ilmenite-type NaNbO3 in R-3, -2% uniaxial strain along [11-20] by PBE → volume per atom 13.2 Å^3/atom [observed: unstrained NaNbO3 (R-3): volume 12.83 Å³/atom (diffraction)]
intermetallic SrAl4 in #139 by PBEsol → volume per atom 21.8 Å^3/atom
In3GaSe4 in P3m1, +1% uniaxial strain along [11-20] by PBE+D3(BJ) → volume per atom 28.2 Å^3/atom
Ba3ZrTi2O9 (barium zirconium titanium oxide) in #25, at 4 GPa by PET-MAD-S 1.6 (machine-learned potential) → volume per atom 13.3 Å^3/atom
Y2Sc3N5 (yttrium scandium nitride) in #71 by PBEsol → volume per atom 12.4 Å^3/atom
fcc indium by PET-OMat-S (machine-learned potential) → volume per atom 27.5 Å^3/atom [observed: In (I4/mmm): volume 26.14 Å³/atom (diffraction)]
GaAl7P8 (gallium aluminum phosphide) in #6, -2% uniaxial strain along [010] by PBEsol → volume per atom 20.2 Å^3/atom
Sc2YN3 in Immm by PET-OMAD-S (machine-learned potential) → volume per atom 12.2 Å^3/atom